DFT results

Task: estimate the PBEsol result for Mg3CTe [Pm-3m] (remark: doubtful).
Answer: ε(0) 28.8

Task: estimate the PET-MAD-S 1.6 (machine-learned potential) result for Pb2SbI [P3m1] (remark: without LO-TO splitting).
Answer: ω_max(Γ) 122 cm^-1

Q: What does PET-OMAD-S (machine-learned potential) give for InAl2P3 [Imm2]?
A: The bulk modulus is 76 GPa.

Task: estimate the PBEsol result for ordered InP0.5Sb0.5 [P3m1].
Answer: volume per atom 29.7 A^3/atom

Q: What does PBEsol give for magnesium oxide (MgO) [P42/mnm] (on the lattice of ZnO) (remark: without LO-TO splitting)?
A: The ω_max(Γ) is 613 cm^-1.
In the lab, unstrained MgO (rocksalt, Fm-3m) shows a highest zone-centre phonon of 396.5 cm⁻¹ (single crystal, 295 K, infrared reflectance).

Task: estimate the r2SCAN+D3(BJ) result for CsCl-type cesium bromide [Pm-3m] (at 3 GPa).
Answer: calculated E_g (direct) 5.186 eV
When CsBr (Pm-3m) at ambient pressure is measured, the band gap is 7.3 eV.

Task: estimate the PBE result for germanium nitride (Ge3N4) [P31c].
Answer: calculated E_g (direct) 2.022 eV

Task: estimate the PBE result for zinc-blende boron nitride (-2% biaxial strain in the (001) plane) (remark: without LO-TO splitting).
Answer: ω_max(Γ) 1072 cm^-1
As measured, unstrained BN (F-43m) has a highest zone-centre phonon of 1054 cm⁻¹.

Task: estimate the HSE06@PBE result for rutile hafnium oxide (-1% biaxial strain in the (001) plane).
Answer: calculated bandgap energy 5.81 eV
Experiment gives unstrained HfO2 (phase not stated) a band gap of 5.8 eV (approximate).

Q: What does PBE give for FeNi2 [I4/mmm]?
A: The total magnetic moment per atom is 1.27 Bohr magnetons per atom.
As measured, FeNi2 (alloy, Fm-3m) has a saturation moment per atom of 1.444 μB (2 K, SQUID).

Task: estimate the PBEsol result for ordered Mg0.75Zn0.25O [Pm-3m] (remark: without LO-TO splitting).
Answer: ω_max(Γ) 517 cm^-1

Task: estimate the PET-MAD-S 1.6 (machine-learned potential) result for ZrIn3 [Pm-3m].
Answer: bulk modulus 67 GPa

Task: estimate the PET-OMAD-S (machine-learned potential) result for ordered Hg0.5Zn0.5S0.5Se0.5 [R3m] (-3.6% uniaxial strain along [0001]).
Answer: E_strained − E_unstrained 8.209 meV per atom and uniaxial tensile stress (negative in compression) -3.012 GPa

Task: estimate the PBE result for Cu2InScO4 [P-3m1] (+1.5% biaxial strain in the (11-20) plane, other dimensions held).
Answer: ⟨d_NN⟩ 1.950 angstrom, distance from copper to the closest atom in its first coordination shell 1.863 angstrom and maximum first-shell bond length around copper 1.882 angstrom

Q: What does r2SCAN give for GeS2O6 [P21/c] (on the lattice of GeSe2O6)?
A: The ⟨d_NN⟩ is 1.592 angstrom and the average S-site bond length (3 nearest neighbors) is 1.556 angstrom.

Task: estimate the LDA result for platinum silicide (PtSi) [Pnma] (on the lattice of NiSi).
Answer: average DOS within approximately ±0.2 eV of the Fermi level 0.185 states/eV per atom